crystal, symmetry, case, method, remark, result, measured
monoclinic ZrO2, P21/c, -, HSE03, -, computed smallest direct gap 5.011 eV, "smallest direct gap 5.3 eV (monoclinic, electron energy loss spectroscopy)"
Mg2InAl3O8, Cm, -, SCAN, -, computed smallest direct gap 3.756 eV, -
YNbCoAu, Amm2, under uniaxial strain of -1.5% in the [001] direction, LDA, -, density of states within about 0.2 eV of the Fermi level 0.541 states/eV per atom; mean Fermi velocity 3.396 10⁵ m/s, -
SrHfBi2Sb4, P4/mmm, at 4 gigapascals, PBE, -, volume 27 Å³/atom, -
beta-germanium tetrabromide, -, at 1 gigapascals, rev-vdW-DF2, -, volume 31 Å³/atom, "GeBr4 (P21/c) at ambient pressure: volume 34.68 Å³/atom (93 K, diffraction)"
PNbO4, Cmmm, -, r²SCAN, -, volume 9 Å³/atom, -
antiperovskite Co3SnC, -, -1.2% biaxial strain parallel to (001), WC, -, "density of states within about 0.2 eV of the Fermi level 0.825 states/eV per atom; spin polarisation near the Fermi level -6.14 %; largest spin moment on one atom 0.537 μB; energy relative to the unstrained cell 4.228 meV/atom; mean in-plane stress, positive in tension -5.228 GPa", -
KHgCl3, Pm-3m, -, r²SCAN, -, volume 29 Å³/atom, -
MgHfSi, P6_3/mmc, -, PBEsol, -, bulk modulus 108 GPa, -
Li2MgTl, Fm-3m, -, rev-vdW-DF2, -, density of states within about 0.2 eV of the Fermi level 0.319 states/eV per atom; mean Fermi velocity 10.04 10⁵ m/s, -
TiMoSe2Te2, Pm, at 1 GPa, PBE, -, density of states within about 0.4 eV of the Fermi level 0.631 states/eV per atom, -
CsRbPt3S4, Cmmm, -, MACE-MPA-0+D3(BJ) (machine-learned potential), -, highest zone-centre vibration of the computed cell 366.0 cm⁻¹; energy relative to the Fmm2 order -0.250 meV/atom, -
L12 Fe3Ni, -, at 3 gigapascals, PET-OMat-S (machine-learned potential), -, volume 10 Å³/atom, -
rutile HfO2, P42/mnm, -, PBE, -, bulk modulus 213 GPa, "HfO2 (PbCl2 type, Pnma): bulk modulus 340 GPa"
K2TaSbO6, P4/mmm, under uniaxial strain of +3% in the [110] direction, rSCAN, doubtful, hole mass (harmonic mean over directions) 1.228 m_e, -
SbAlSe2Te, R3m, -, SevenNet-l3i5+D3(BJ) (machine-learned potential), -, lowest optical phonon at the zone centre (negative if imaginary) 50.71 cm⁻¹, -
stannous fluoride, P4_12_12, "ε_biax = +2% in the (110) plane, all other strains zero", PBE, -, computed smallest direct gap 3.811 eV, -
FeCoPdNi, Pmmm, "-3% uniaxial strain along [100], other dimensions held", PBEsol, doubtful, energy relative to the unstrained cell 9.731 meV/atom, -
MgCdSeTe, Pmm2, -, PET-OMat-S (machine-learned potential), -, volume 32 Å³/atom, -
zinc telluride, F-43m, -2% biaxial strain parallel to (110), PBE, -, "energy relative to the unstrained cell 6.798 meV/atom; mean in-plane stress, positive in tension -1.791 GPa", -
ReMoS4, -, "sheet, +0.8% uniaxial strain in its plane, at right angles to a shortest lattice vector", PBE+rVV10L, -, density of states within about 0.2 eV of the Fermi level 0.489 states/eV per atom, -
GeSi4C5, R3m, -, WC, -, hole mass (harmonic mean over directions) 0.587 m_e, -
LiBiCl4, C2/m, -, PBE+D3(BJ), -, energy of formation -1.4 eV/atom, -
Na2Hf3Cl8, R3m, -, revTPSS, doubtful: it includes the strain energy of another functional's geometry, energy of formation -1.5 eV/atom, -